Computed values

r²SCAN gives alpha-Ti [P63/mmc] (+1% uniaxial strain along [0001]) an average volume per atom of 17.4 A^3/atom. In the lab, unstrained Ti (P63/mmc) shows a volume of 17.66 Å³/atom (diffraction).
PET-OMAD-S (machine-learned potential) predicts that SrAl2C2 [P-3m1, #164] has an average volume per atom of 13.9 A^3/atom.